Calculated properties

Within r²SCAN+U, with HSE06's ε∞, NiTeO4 in P2/c is found to have an ω_max(Γ) with LO–TO splitting of 804 cm⁻¹ and a static birefringence of 0.33.
Within r²SCAN, clathrate-I Au3Ba4Si20 is found to have a bulk modulus of 85 GPa.
The (011) surface plane of Ca2Al2O5 (dicalcium aluminate) in Ima2, no. 46 was studied in r²SCAN (remark: may be polar), where its surface energy per unit area equals 1.70 J m⁻².
Within r²SCAN, BaSi in Cmcm is found to have a product λ⟨ω²⟩ of EPC constant and mean square phonon frequency in r2SCAN, with any SOC correction of 58 meV² and an ω_log (r2SCAN, with any SOC correction) of 11.9 meV.
The (10-11) surface of AgVS2 in P63/mmc was studied in r²SCAN, where its surface energy per unit area equals 0.94 J m⁻².
Li4O8Sn3 in R-3m, no. 166 (temperature: 300) was studied in Boltzmann equation in PET-MAD, on a structure that the potential relaxed and DFT didn't, where its mean ratio of phonon linewidth to phonon frequency at 300 K from the Boltzmann equation with MLIP force constants equals 19.43 %.
Within r²SCAN, the (130) surface of Zr4N5 in I4/m is found to have a workfunction of 2.67 eV.
wolframite-type ScTaO4 in P2/c was studied in r²SCAN, where its electronic dielectric constant equals 4.67, its frequency of the softest optical mode at the Brillouin-zone center equals 115 cm⁻¹, its ω_max(Γ) with LO–TO splitting equals 832 cm⁻¹ and its mean polar phonon frequency equals 273 cm⁻¹.
Within r²SCAN, Ag2BeSnTe4 in I-4, no. 82 (temperature: 300) is found to have a r2SCAN-BTE phonon thermal conductivity at 300 K, maximised over all directions of 1.80 W/m-K, a κ_L (avg., isotopically pure, 300 K, r2SCAN-BTE) of 1.77 W/m-K, a four-phonon (4ph) share of scattering among the phonons responsible for heat transport at 300 K from the Peierls–Boltzmann equation in r2SCAN of 21.1 %, a κ-weighted median phonon MFP (r2SCAN, BTE, 300 K) of 87.9 nm, a lattice thermal conductivity along the a axis at 300 K from the Boltzmann transport equation with r2SCAN of 1.80 W/m-K and a κ_ph(300 K) parallel to b from the Peierls–Boltzmann equation at the r²SCAN level of 1.80 W/m-K.
The (021) surface of K3SbO4 in P2/c was studied in r²SCAN+rVV10, where its surface energy per unit area equals 0.55 J m⁻².
Within r²SCAN, a Co2Sc3Si3(010) slab in Cmcm, no. 63 is found to have a surface energy per unit area of 1.36 J m⁻².
HgRb2SnTe4 in I-42m, no. 121 was studied in derived from AMSET without the carriers' screening of phonons (r²SCAN's bands fitted to HSE06's, with spin-orbit coupling), and from the phonons' Boltzmann equation (r²SCAN), where its dimensionless figure of merit at 600 K, optimized over hole concentration, with the phonon thermal conductivity scaled from 300 K equals 0.751.
AsPdSb in Pmn21, no. 31 was studied in r²SCAN+rVV10, harmonic, where its r2SCAN+vdW rms vibrational amplitude of Sb per Cartesian direction at 298 K equals 0.082 Å.
Within Boltzmann equation in r²SCAN, 27R-SiC in R3m is found to have a fraction of the phonon thermal conductivity carried by interband tunneling at 300 K (r2SCAN BTE) of 0.38 %, a κ_ph anisotropy (most conductive over least conductive direction) at T = 300 K in r2SCAN of 1.32, a lattice thermal conductivity along the least conductive direction at 300 K (r2SCAN) of 302.85 W/m-K, a mean phonon Γ/ω (r2SCAN, 300 K) of 0.1 % and an average κ_L at 300 K (BTE, r2SCAN) of 366.86 W/m-K. Experimentally, SiC (4H, P63mc) has a thermal conductivity of 5 W/(cm K).
Ba8In8O19 in Cm was studied in PBE0, where its electronic dielectric constant equals 4.06, its frequency of the softest optical mode at the Brillouin-zone center equals 53 cm⁻¹ and its ω_max(Γ) with LO–TO splitting equals 656 cm⁻¹.
Ge3Si2Y3 in Fdd2, no. 43 was studied in r²SCAN, for the best-conducting or the mean polarisation (remark: above a zero of ε1 at 0.93 eV that is too damped to count), where its lowest plasmon energy for the most conductive or the average polarisation equals 15.89 eV.
O12WY6 in R-3, no. 148 was studied in r²SCAN, where its shear modulus G equals 73 GPa and its elastic modulus (E) equals 190 GPa.
Within r²SCAN+U, Li4O12V7 in C2/m, no. 12 is found to have a shear modulus G of 75 GPa and an elastic modulus (E) of 189 GPa.
gamma-tellurium dioxide was studied in HSE06, where its atomic volume equals 16.5 Å^3/atom. Experimentally, it has a volume of 15.23 Å³/atom (diffraction).
Within Boltzmann equation in the hybrid HSE06, O8SrZn7 in P3m1, no. 156 is found to have an off-diagonal share of the lattice thermal conductivity at 300 K in an HSE06 BTE calculation of 4.00 %, a ratio of maximum to minimum directional lattice thermal conductivity at 300 K from the Boltzmann transport equation with HSE06 of 1.01, a LTC in the most thermally resistive direction at 300 K from the phonon Boltzmann equation at the HSE06 level of 9.66 W/m-K, an average phonon linewidth-to-frequency ratio at 300 K from the Boltzmann transport equation with HSE06 of 1.60 % and an orientation-averaged phonon thermal conductivity at 300 K calculated with the HSE06 hybrid functional of 9.7 W/m-K.
Within r²SCAN, Ga2Al2GeO8 in C2/m is found to have a bulk modulus of 181 GPa.
wurtzite-derived N3PZn2 was studied in DD-r²SCANH with spin-orbit coupling, where its calculated energy band gap equals 4.74 eV. In experiments on it, the band gap is 4.2 eV (powder, N K-edge X-ray emission and absorption spectroscopy).
Within r²SCAN+rVV10, Ge2HfO6 in P-31m, no. 162 is found to have a magnetization M of 0.00 μ_B/atom.
tetragonal calcium titanate perovskite was studied in r²SCAN, where its formation energy from the elements equals -3.44 eV per atom. As measured, CaTiO3 (Pnma) has a formation enthalpy of -1660.6 kJ/mol (298 K).